DFT results

CoNi (R-3m, #166)
functional: DFT (PBEsol)
mean density of states in a window of roughly ±0.2 eV centred on EF: 1.075 states/eV per atom
mean Fermi velocity ⟨vF⟩: 3.468 10⁵ m/s
spin polarization near the Fermi level: -70.77 %
largest on-site spin moment: 1.668 Bohr magnetons
measured: CoNi (alloy, Fm-3m): ordered moment 1.8 μB (for Co, neutron diffuse scattering)

Cd6Ga2N (Fm-3m), on the lattice of Mg6Ga2N
functional: r2SCAN meta-GGA
mean density of states in a window of roughly ±0.2 eV centred on EF: 0.320 states/eV per atom

CrZnSn2O6 (R3)
functional: HSE06 hybrid DFT
mean density of states in a window of roughly ±0.2 eV centred on EF: 0.114 states/eV per atom
spin polarization near the Fermi level: 58.81 %
largest on-site spin moment: 2.991 Bohr magnetons

L12 Pt3In, +3.6% uniaxial strain along [001], other dimensions held
functional: r2SCAN meta-GGA
mean density of states in a window of roughly ±0.2 eV centred on EF: 0.774 states/eV per atom
mean Fermi velocity ⟨vF⟩: 3.908 10⁵ m/s
strain energy per atom: 17.98 meV atom⁻¹
σ (uniaxial, tension positive): 9.323 GPa

L10 titanium aluminide
functional: DFT-LDA
mean density of states in a window of roughly ±0.2 eV centred on EF: 0.904 states/eV per atom
mean Fermi velocity ⟨vF⟩: 3.711 10⁵ m/s

MnCoAl (P4/nmm, #129)
functional: DFT (PBEsol)
mean density of states in a window of roughly ±0.2 eV centred on EF: 0.837 states/eV per atom
spin polarization near the Fermi level: -31.67 %
isotropic shear modulus μ (Hill approximation): 121.6 GPa
Young's modulus E in the Hill approximation: 304.9 GPa
elastic stiffness c11: 340.7 GPa
elastic stiffness c12: 122.5 GPa

YPb2 (Cmcm, #63)
functional: WC
mean density of states in a window of roughly ±0.2 eV centred on EF: 0.494 states/eV per atom

RhSi2 (Fm-3m, #225)
functional: DFT (PBEsol)
mean density of states in a window of roughly ±0.2 eV centred on EF: 0.317 states/eV per atom
mean Fermi velocity ⟨vF⟩: 8.684 10⁵ m/s
isotropic shear modulus μ (Hill approximation): 20.16 GPa
Young's modulus E in the Hill approximation: 58.23 GPa
elastic stiffness c11: 186.8 GPa
elastic stiffness c12: 166.1 GPa

Zn5Si (P-62m, #189), on the lattice of Cu5Si
functional: DFT-LDA
remark: doubtful
mean density of states in a window of roughly ±0.2 eV centred on EF: 0.315 states/eV per atom

YSc3Pd4 (P4/mmm)
functional: MS-B86bl
mean density of states in a window of roughly ±0.2 eV centred on EF: 0.604 states/eV per atom

Ru5PdSi4 (P4/mmm, #123)
functional: HSE06 hybrid DFT
mean density of states in a window of roughly ±0.2 eV centred on EF: 0.407 states/eV per atom

Ru8Ga (I4/mmm, #139), on the lattice of Cu8Ga
functional: r2SCAN meta-GGA
mean density of states in a window of roughly ±0.2 eV centred on EF: 0.673 states/eV per atom

Al3B2NAs4 (R3m, #160), on the lattice of Ga3B2NAs4
functional: DFT (PBEsol)
mean density of states in a window of roughly ±0.2 eV centred on EF: 0.108 states/eV per atom

HfNbWC2 (R3m, #160)
functional: r2SCAN meta-GGA
mean density of states in a window of roughly ±0.2 eV centred on EF: 0.271 states/eV per atom
free-carrier plasma energy averaged over all directions: 4.368 eV
basal-plane Drude plasma energy ħω_p: 4.269 eV
c-axis Drude plasma frequency: 4.560 eV
ρ × λ (directional average): 16.23 10⁻¹⁶ Ω m²
resistivity–mean free path product in the basal plane: 16.52 10⁻¹⁶ Ω m²

Mg2ScIn (P4/mmm)
functional: MVS
mean density of states in a window of roughly ±0.2 eV centred on EF: 0.482 states/eV per atom
mean Fermi velocity ⟨vF⟩: 6.291 10⁵ m/s

LaPt2Cu2 (P4/mmm, #123)
functional: HISS
mean density of states in a window of roughly ±0.2 eV centred on EF: 0.276 states/eV per atom

CaCuAl (P4/nmm, #129)
functional: HSE06 hybrid DFT
mean density of states in a window of roughly ±0.2 eV centred on EF: 0.393 states/eV per atom

Hf2PSe2 (R-3m, #166)
functional: HISS+SOC
mean density of states in a window of roughly ±0.2 eV centred on EF: 0.237 states/eV per atom

Y3SbBi2 (P-3m1, #164)
functional: DFT (PBEsol)
mean density of states in a window of roughly ±0.2 eV centred on EF: 0.156 states/eV per atom

Nb7W (I4/mmm, #139)
functional: DFT (PBEsol)
mean density of states in a window of roughly ±0.2 eV centred on EF: 1.257 states/eV per atom

MgAg2Zn3 (P6/mmm, #191), on the lattice of MgPd2Zn3
functional: rev-vdW-DF2
mean density of states in a window of roughly ±0.2 eV centred on EF: 0.280 states/eV per atom

NbCoMo4 (Cmm2, #35), on the lattice of NbWMo4
functional: r2SCAN meta-GGA
mean density of states in a window of roughly ±0.2 eV centred on EF: 0.703 states/eV per atom
spin polarization near the Fermi level: -11.07 %
largest on-site spin moment: 2.037 Bohr magnetons

HfMo3C2N2 (P3m1, #156)
functional: r²SCAN-L
mean density of states in a window of roughly ±0.2 eV centred on EF: 0.369 states/eV per atom

Nb3Ru (Pm-3n, #223)
functional: rSCAN
mean density of states in a window of roughly ±0.2 eV centred on EF: 0.665 states/eV per atom